First-principles data

Mn2FePt2CoAl2 in No. 115; PET-OMat-S (machine-learned potential) (remark: without LO-TO splitting); highest Γ-point phonon frequency: 341 1/cm
GeSn6C in R3m; MS-PBEl; electronic DOS in a window of about ±0.2 eV centered on the Fermi energy: 0.294 states/eV per atom
Al5InN6 in No. 10; PBEsol; m_h* (harmonic average over directions): 0.912 m0
Sn4Ta4TeSe3 in I4mm, -2% biaxial strain in the (001) plane; TASK; electronic DOS in a window of about ±0.4 eV centered on the Fermi energy: 0.416 states/eV per atom
C6H14O5 in No. 5, at 6 GPa; LDA (remark: doubtful); average electron effective mass: 2.78 m0
Co2Ag3Al3 in No. 123, at 2.5 GPa; SCAN+rVV10; electronic DOS in a window of about ±0.2 eV centered on the Fermi energy: 0.335 states/eV per atom; near-E_F spin polarization: -12.61 %; max. atomic spin moment m_s: 1.208 Bohr magnetons
manganese ditelluride in No. 12; r²SCAN+rVV10; magnetic moment: 1.05 μ_B/atom
MgScAg2 in No. 123; HSE06; electronic DOS in a window of about ±0.2 eV centered on the Fermi energy: 0.466 states/eV per atom; mean Fermi velocity ⟨v_F⟩: 6.620 10⁵ m/s
CrPd8 in No. 139, moments aligned ferromagnetically; HSE06; magnetic moment: 0.20 μ_B/atom
lithium cyanide in No. 62; HSE06; cell volume per atom: 17.8 Å3/atom [measured: volume 17.69 Å³/atom (diffraction)]
LiOsSb2O6 in No. 146, with the lattice vectors of LiOsBi2O6; PBEsol; mean nearest-neighbour (NN) spacing: 2.035 Å; Sb-site bond length averaged over the 6 nearest neighbours: 2.273 Å
Ga5Al3N4As4 in No. 160; SevenNet-0 (machine-learned potential); elastic constant C44: 29.54 GPa; isotropic Poisson ratio (VRH): 0.339; empirically estimated Vickers hardness: 4.197 GPa; longitudinal wave speed c_L in a polycrystal: 4.817 km s⁻¹; isotropic aggregate V_S: 2.376 km s⁻¹; Debye temperature derived from elastic moduli: 311.6 K
In2Ga2PSb3 in No. 166; HSE06; calculated band gap: 0.00 eV
CdHg2S2Se in No. 36, at 3 GPa; HSE06; maximum first-shell bond length around selenium: 2.631 Å; relative change in volume ΔV/V_0: -4.699 %
Ba2AuCuAs2 in No. 187; HSE03; calculated band gap: 0.00 eV
Ti3VC2P2 in P-3m1; TM; electronic DOS in a window of about ±0.4 eV centered on the Fermi energy: 0.443 states/eV per atom
HfRh4Ag2Si in P4/mmm, on the lattice of HfRh4Zn2Si; HSEsol+SOC; electronic DOS in a window of about ±0.2 eV centered on the Fermi energy: 0.350 states/eV per atom
hexagonal gadolinium oxide; HSE06 (remark: doubtful: the k-points may have missed a band edge, or a crossing of bands); calculated band gap: 5.53 eV [measured: Gd2O3 (Ia-3): band gap 5.6 eV]
Ge13SiC2 in No. 8, -3% axial strain in the [001] direction; vdW-DF3-opt1; calculated band gap: 0.00 eV
SrCaF4 in P4/mmm; HSE06; calculated minimum vertical band gap: 9.002 eV
Co4Ni3Ga in No. 139, biaxial ε_∥ = -0.5%, (001) plane; r²SCAN; electronic DOS in a window of about ±0.2 eV centered on the Fermi energy: 0.800 states/eV per atom; near-E_F spin polarization: -63.74 %; max. atomic spin moment m_s: 1.838 Bohr magnetons
C8H9NOTe in No. 2, at 1.5 GPa; GAM; average electron effective mass: 2.44 m0
Sr2Ag2MgO2Se2 in No. 139; PBEsol; cell volume per atom: 17.9 Å3/atom
WSTe in P63mc; r²SCAN+rVV10; formation enthalpy: -0.46 eV atom⁻¹
Cd3Hg2S3Te2 in No. 119; HSE06; calculated minimum vertical band gap: 0.721 eV
Sb4SSeTe4, 2D form, uniaxial Δa/a_0 = +1%, with a the shortest lattice vector; HSE06@PBE; calculated minimum vertical band gap: 1.220 eV
Cs2LiSbCl6 in No. 225; r²SCAN; calculated band gap: 3.26 eV
Cu3InS6 in No. 65; PBEsol+DMFT; max. long-lived d moment (PM state): 0.008 Bohr magnetons; largest instantaneous d-electron local moment: 0.320 Bohr magnetons; mass enhancement factor: 1.001
La2GeBr2 in No. 166, with the lattice vectors of La2SnBr2; HSE06+D3; mean nearest-neighbour (NN) spacing: 3.115 Å; Ge-site bond length averaged over the 6 nearest neighbours: 3.108 Å
In2GaAlN4 in Imm2, +2% biaxial strain in the (001) plane; PBEsol+D3; m_h* (harmonic average over directions): 0.697 m0
Si5H10N2Te2 in No. 15, at 6 GPa; r²SCAN+rVV10; m_h* (harmonic average over directions): 0.805 m0
LaNiGa5 in No. 123; PBEsol; D_calc: 7.105 g cm⁻³; mean nearest-neighbour (NN) spacing: 2.652 Å; lattice parameter a: 4.289 Å; cell parameter along the c axis: 6.939 Å; La-site bond length averaged over the 14 nearest neighbours: 3.112 Å